DFT results

With r2SCAN meta-GGA, we obtain for Au2CdSn (P21/m) a volume of 21 Å³ per atom.
Calculations on MgPd3 (I4/mmm) with BEEF-vdW yield a magnetic moment of 0.0 μB per atom.
Calculations on Ga12Si36C36AsN11 (Cm) with HSE06 hybrid DFT yield a calculated band gap with spin-orbit coupling of 3.29 eV.
With G0W0@r2SCAN, with the vacuum from r2SCAN, we obtain for Sc3AlO6 (111) (Ia-3) an ionisation energy by G0W0 at the most stable face of 7.95 eV and an electron affinity by G0W0 at the most stable face of 2.34 eV.
Calculations on a neutral O vacancy in Mg2GeO4 (Fd-3m) with r2SCAN meta-GGA yield a change of the net moment by a vacancy of 0.00 μB.
With G0W0@HSE06, we obtain for rock-salt SnTe (Fm-3m) (start: HSE06) a least direct gap by G0W0 from HSE06 of 0.22 eV and an excess of the least direct gap over the band gap by G0W0 from HSE06 of 0.00 eV. Experiment gives it a band gap of 0.18 eV (NaCl type, 300 K).
Calculations on Sr15Cu8MgIr8O48 (P1) with DFT (PBEsol) yield a volume of 12 Å³ per atom.
With r2SCAN+U+rVV10, we obtain for double perovskite Ba2NiWO6 (331) (remark: may be polar) a surface energy of 1.5 J/m².
Calculations on Cr on V's site in V2O5 (Pnma) with the study of a defect in HSE06 (with r2SCAN+rVV10's lattice and size correction) yield a defect's donor level by HSE06, below the conduction-band bottom of 2.44 eV, a defect's acceptor level by HSE06, above the valence-band top of 3.03 eV and a defect's deepest level by HSE06, from the nearer band edge of 1.25 eV.
Calculations on Ca5Pd6Ge6 (Im-3m) with r2SCAN meta-GGA yield a calculated band gap of 0.0 eV.
Calculations on Pt8Si2P (C2/m) with r2SCAN meta-GGA yield a bulk modulus of 214 GPa.
With r2SCAN meta-GGA, we obtain for InAs a volume of 28 Å³ per atom. Experiment gives it a volume of 27.79 Å³/atom (diffraction).